First-principles data

Rh4Ni3Ge (100) surface (space group I4/mmm), 3.8 Å thick film
functional: PBEsol+SOC
specific surface energy: 2.27 J/m²

rubidium copper trichloride (RbCuCl3) (space group I4/mcm), (100) surface, 7.0 Å thick film
functional: BEEF-vdW
work function Φ: 6.68 eV

ordered Mg0.125Zn0.875S0.875Te0.125 (space group P1), antimony-for-zinc substitution (SbZn) (site 3 of 7), substitution level 1/14
functional: HSE06
remark: doubtful: it includes the strain energy of another functional's geometry
substitution energy: 3.57 eV

GaSe (space group P-6m2), Ti substituting for Ga (site 1 of 2), 1 in 16
functional: DD-r2SCANH
remark: doubtful: the run may have ended in a false, metastable or unconverged electronic or spin state
calculated maximum bandgap in the neighbourhood of the Fermi energy: 0.728 eV
calculated HOMO-LUMO gap: 0.000 eV
observed: undoped GaSe (P-6m2): band gap = 1.99 eV (band-edge photoluminescence peak)